Measurements on NaTaO3 (orthorhombic, Pnma) find a band gap of 4.1 eV (direct). Within DFT (PBEsol), NaTaO3 in R3c is found to have a theoretical direct band gap of 2.695 eV. WN₂ in P-6m2 was studied in DFT (PBEsol), where its lowest optical phonon frequency at Γ (imaginary shown as negative) equals 563.1 1/cm, its ε_∞ (isotropic average) equals 13.64 and its polarization-averaged long-wavelength refractive index equals 3.694. TaPbO₃ in Pm-3m was studied in MACE-MPA-0 (machine-learned potential), where its volume per atom equals 13.7 Å3/atom. Within MACE-MPA-0+D3(BJ) (machine-learned potential), Td-IrTaTe₄ (ε_biax = +2% in the (001) plane) is found to have an E_strained − E_unstrained of 8.614 meV per atom and a mean in-plane stress σ_∥ (positive = tensile) of 2.630 GPa. Within DFT (PBE), TaAlBa₂O₆ in P4/mmm is found to have a bulk elastic modulus of 155 GPa. Experimentally, Si3N4 (Fd-3m) has a band gap of 4.85 eV (powder, soft X-ray emission and absorption). β-Si3N4 in P63/m was studied in DFT (PBEsol), where its theoretical direct band gap equals 4.354 eV. Ni₂MoTiSi₂ in Pmc2₁ was studied in DFT (PBEsol), where its theoretical density equals 6.990 g/cc, its average nearest-neighbor distance equals 2.358 Å, its lattice parameter along the a axis equals 3.587 Å, its unit-cell parameter b equals 6.956 Å, its cell parameter along the c axis equals 6.043 Å and its average nearest-neighbor distance at the 4-coordinate Ni site equals 2.285 Å. AlIn₃P₄ in I-42m was studied in PET-OMat-S (machine-learned potential), where its ΔH_f equals -0.33 eV/atom. Within r2SCAN meta-GGA, Al₂GaScN₄ in Pm (ε_biax = +3% in the (010) plane) is found to have a lowest optical phonon frequency at Γ (imaginary shown as negative) of 148.8 1/cm, an ε_∞ (isotropic average) of 5.206 and a polarization-averaged long-wavelength refractive index of 2.282. MgSiPAs in R3m (ε_biax = -3% in the (0001) plane) was studied in LAK, where its density of electronic states g(E) within roughly 0.2 eV on either side of the Fermi level equals 0.225 states/eV per atom, its average electron speed at the Fermi level equals 2.939 10⁵ m/s, its E_strained − E_unstrained equals 17.06 meV per atom and its mean in-plane stress σ_∥ (positive = tensile) equals -4.035 GPa. TiHf₃N₄ in Cmmm (ε_biax = -2% in the (100) plane) was studied in r2SCAN meta-GGA, where its lattice parameter along the a axis equals 6.381 Å, its unit-cell parameter b equals 8.737 Å, its cell parameter along the c axis equals 3.096 Å, its theoretical density equals 12.30 g/cc, its average nearest-neighbor distance equals 2.180 Å and its min. Hf–1NN distance equals 2.184 Å. infinite-layer CuSrO₂ in P4/mmm was studied in DFT (PBEsol), where its bulk elastic modulus equals 123 GPa. Within revPBE, Hg2ZnS2Se in P3m1 (-2% uniaxial strain along [1-100]) is found to have a theoretical band gap E_g of 0.00 eV. VWS₄ in P-6m2 (under uniaxial strain of +1% in the [1-100] direction, other dimensions fixed) was studied in PBE+D3(BJ), where its net magnetization equals 0.13 μB per atom. Experimentally, K (Im-3m) has a volume of 75.62 Å³/atom (diffraction). Within PET-OMat-S (machine-learned potential), K in Im-3m is found to have a volume per atom of 72.9 Å3/atom. ZrAl₂CaO₆ in R32 (under 1.5 GPa) was studied in DFT (PBEsol) (remark: doubtful), where its electron effective mass m* equals 1.91 m₀. Experiment gives C (diamond, Fd-3m) a shear modulus of 511.1 GPa (single crystal, unrelaxed, resolved on {111}<110> slip system, from measured elastic constants) and a Young's modulus of 1000 GPa (298 K). rhombohedral graphite (C) (relaxed from C2/m) was studied in GFN1-xTB (tight binding), where its isotropic shear modulus μ (Hill approximation) equals 110.5 GPa, its Hill-averaged Young's modulus equals 275.5 GPa, its single-crystal elastic constant C11 equals 1169 GPa, its single-crystal elastic constant C12 equals 336.9 GPa, its single-crystal elastic constant C13 equals 2.07 GPa and its single-crystal elastic constant C33 equals 24.41 GPa. Within DFT (PBEsol), FeCo2 in R3m (-3% biaxial strain in the (10-10) plane) is found to have a density of electronic states g(E) within roughly 0.2 eV on either side of the Fermi level of 0.959 states/eV per atom, a spin polarization near the Fermi level of -33.89 %, a maximum spin magnetic moment on a single atom of 2.647 μ_B and a mean in-plane stress σ_∥ (positive = tensile) of -12.40 GPa. Within DFT-LDA, CdHgSe2 in P-4m2 is found to have a bulk elastic modulus of 58 GPa. AgAu in Pm-3m was studied in r2SCAN meta-GGA (remark: doubtful), where its average electron speed at the Fermi level equals 12.23 10⁵ m/s. Within PET-OMAD-S (machine-learned potential), Pt2Sb3 in P63/mmc is found to have a single-crystal elastic constant C44 of 16.86 GPa. ReW₂O₉ in P-3m1 was studied in PET-OMAD-S (machine-learned potential) (remark: without LO-TO splitting), where its highest Γ-point phonon frequency equals 1003 1/cm. Within SevenNet-l3i5 (machine-learned potential), Al3GaAs4 in P-43m is found to have a volume per atom of 23.7 Å3/atom. NiMn₂SSe₂ in P3m1 was studied in DFT (PBE), where its density of electronic states g(E) within roughly 0.2 eV on either side of the Fermi level equals 0.428 states/eV per atom, its spin polarization near the Fermi level equals 30.87 % and its maximum spin magnetic moment on a single atom equals 3.841 μ_B. Within PBE+D3(BJ), AlBN₂ in P-3m1 is found to have an orientationally averaged effective hole mass (harmonic average) of 2.551 m₀. CaBaNI in Pmm2 (under 1 GPa) was studied in DFT (PBEsol), where its density of electronic states g(E) within roughly 0.2 eV on either side of the Fermi level equals 0.108 states/eV per atom. Within DFT-LDA, Mo₃SnS₈ in Imm2 is found to have a ΔH_f of -0.89 eV/atom. Within DFT (PBE), Zn₄GeSiO₈ in I-4 is found to have a theoretical band gap E_g of 2.40 eV. Cd₂AsBr in P3m1 was studied in PBEsol0, where its theoretical direct band gap equals 0.672 eV. Ni₃CoSi₄ in R3 (-1% axial strain in the [0001] direction) was studied in DFT (PBEsol), where its lattice parameter along the a axis equals 6.312 Å, its cell parameter along the c axis equals 7.570 Å, its theoretical density equals 6.625 g/cc, its average nearest-neighbor distance equals 2.328 Å, its min. Co–1NN distance equals 2.283 Å and its maximum distance from Co to its first-shell neighbors equals 2.382 Å. Within r2SCAN meta-GGA, GeSi₉C₄ in Cm (ε_biax = +0.5% in the (100) plane) is found to have a theoretical band gap E_g of 0.00 eV. In the lab, unstrained PdRb2C2 (P-3m1) shows a = 5.358, c = 5.289 Å (diffraction). Within DFT (PBE), PdRb₂C₂ in P-3m1 (ε_biax = +0.75% in the (0001) plane) is found to have a lattice parameter along the a axis of 5.497 Å, a cell parameter along the c axis of 5.293 Å, a theoretical density of 3.613 g/cc, an average nearest-neighbor distance of 2.199 Å, a min. C–1NN distance of 1.274 Å and a maximum distance from C to its first-shell neighbors of 1.274 Å.